Calculated properties

Ta2FeS6 in No. 8 by DFT-r2SCAN => volumetric mass density 5.82 g/cm^3, ΔE vs. competing phases 33 meV/atom, cohesive energy 5.20 eV atom⁻¹
alpha-germanium monosulfide by r2SCAN+rVV10 => volumetric mass density 4.12 g/cm^3, ΔE vs. competing phases 20 meV/atom, cohesive energy 3.85 eV atom⁻¹ [lab value: density = 4.24 g/cm³ (orthorhombic, single crystal, calculated from X-ray cell), cohesive energy = 715 kJ/mol (heats of formation)]
Nb5Sr2O9 in No. 123 by DFT-PBEsol => average volume per atom 12.8 Å3/atom [lab value: volume = 12.90 Å³/atom (293 K, diffraction)]
BaNiSn3 in I4mm by DFT-PBEsol => net magnetization 0.00 μB per atom
magnesium thioaluminate in No. 82, (100) surface by DFT-r2SCAN => IP 6.62 eV
Sc4GeSe3 in No. 139 by r2SCAN+rVV10 => elastic shear modulus 57 GPa, Young's modulus 141 GPa
Fe3ScB2 in No. 191 by DFT-r2SCAN => elastic shear modulus 94 GPa, Young's modulus 243 GPa
Rh8W in No. 139 by DFT-r2SCAN => average volume per atom 13.9 Å3/atom
Sn2Te3 in No. 162, (0001) surface by r2SCAN+rVV10 => surface energy σ 0.14 J/m2
CrPrB4 in No. 55 by DFT-r2SCAN => volumetric mass density 6.10 g/cm^3, ΔE vs. competing phases -6 meV/atom, D(EF) 0.06 per eV per atom
Ga2MgPbN4 in No. 121 by r2SCANh => net magnetization 0.00 μB per atom
SnSr2 in No. 62 by DFT-r2SCAN => heat of formation -0.75 eV atom⁻¹